Computed values

[GGA-PBEsol] magnesium metagermanate (R32), biaxially strained by +1.2% in the (0001) plane: lattice strain Δd/d_0 of the (0001) planes = -0.674 %
[MACE-MPA-0 (machine-learned potential)] Sr2AlNbO6 (P4/mmm) (remark: without LO-TO splitting): top zone-centre optical mode = 695 1/cm
[PBE+D3(BJ)] ZrSe2 (Fm-3m): theoretical E_gap = 0.00 eV [experiment: ZrSe2 (phase not stated): band gap = 1.2 eV (single crystal, 298 K, indirect, E perpendicular to c, optical transmission)]
[SevenNet-0 (machine-learned potential)] CdNi2O4 (Fd-3m), biaxially strained by -1.5% in the (110) plane: E_strained − E_unstrained = -1.210 meV per atom, average of the two in-plane principal stresses (tension taken as positive) = -1.323 GPa
[SevenNet-l3i5 (machine-learned potential)] PbSi7C4Ge4 (P3m1): formation energy per atom = 0.39 eV/atom
[r2SCAN+D3(BJ)] arsenous iodide (R-3), +1% uniaxial strain parallel to [1-100]: E_strained − E_unstrained = 0.233 meV per atom, stress along the uniaxial loading direction (positive for tension) = 0.205 GPa
[MACE-MPA-0 (machine-learned potential)] NaCuGa2O4 (P-6m2): formation energy per atom = -1.57 eV/atom
[GGA-PBEsol] Ni5Au7AgSb3 (Amm2): density = 13.80 g/cc, mean NN distance = 2.653 angstrom, lattice parameter a = 9.136 angstrom, b-axis lattice constant = 5.588 angstrom, lattice constant c = 10.11 angstrom, mean distance d_avg of the 12 nearest atoms from the Sb site = 2.890 angstrom
[DFT-LDA] VMoSeTe3, two-dimensional crystal (remark: doubtful): formation energy per atom = -0.32 eV/atom
[HSE06@PBE] MgCd2HgSe4 (Pmm2), +1.5% uniaxial strain parallel to [010]: theoretical minimum direct band gap = 1.218 eV
[WC] NaCuI2 (P4/mmm): mean atomic volume = 26.4 Å^3/atom
[GGA-PBE] RuH3 (R-3c), pressure: 8 GPa: lattice parameter a = 4.379 angstrom, lattice constant c = 8.578 angstrom, density = 7.282 g/cc, mean NN distance = 1.746 angstrom, shortest Ru nearest-neighbour distance = 1.746 angstrom, d_max from Ru to its first coordination shell = 1.746 angstrom
[GGA-PBE] HgZn5S4Se2 (Cm), biaxially strained by +1% in the (001) plane: mean atomic volume = 22.6 Å^3/atom
[PBE0+D3(BJ)-ATM] xenotime-type lutetium(III) phosphate: theoretical minimum direct band gap = 8.459 eV [experiment: optical gap = 8.6 eV (host exciton creation energy)]
[PBE+D3(BJ)] W3MoSe2Te6 (Pm), biaxially strained by -1% in the (001) plane: electronic density of states near the Fermi level (within about 0.4 eV) = 0.283 states/eV per atom, E_strained − E_unstrained = 2.540 meV per atom, average of the two in-plane principal stresses (tension taken as positive) = -1.717 GPa
[r²SCAN] W4S7Se (P3m1), -2% uniaxial strain parallel to [11-20]: harmonic mean of the directional hole effective masses = 0.906 m_0
[GGA-PBE] MnFe2Pt (Pmm2), +3% biaxial strain in the (100) plane, other dimensions held: net spin moment = 2.39 μ_B/atom
[DFT-LDA] HfPtSi2 (Pmmm): electronic density of states near the Fermi level (within about 0.2 eV) = 0.505 states/eV per atom, ⟨v_F⟩ = 5.664 10⁵ m/s
[GGA-PBE] B2 nickel monoaluminide (Pm-3m) (remark: without LO-TO splitting): top zone-centre optical mode = 289 1/cm
[GGA-PBEsol] TiPtS4 (P-3m1) (remark: doubtful: it includes the strain energy of another functional's geometry): formation energy per atom = -0.89 eV/atom
[PBE+D4] dialuminum tritelluride, two-dimensional crystal: formation energy per atom = -0.30 eV/atom
[GGA-PBEsol] Cs2CuAlCl6 (P-3m1): C33 = 44.84 GPa, C44 = 2.81 GPa
[MACE-MPA-0 (machine-learned potential)] HgBe2S3 (P63mc) (remark: without LO-TO splitting): top zone-centre optical mode = 595 1/cm
[GGA-PBEsol] alpha-quartz-type carbon dioxide, pressure: 5 GPa: total (electronic + ionic) dielectric constant = 8.0 [experiment: CO2 (Pa-3) at ambient pressure: static permittivity = 2.12 (polycrystal, 96% dense, time-domain reflectometry)]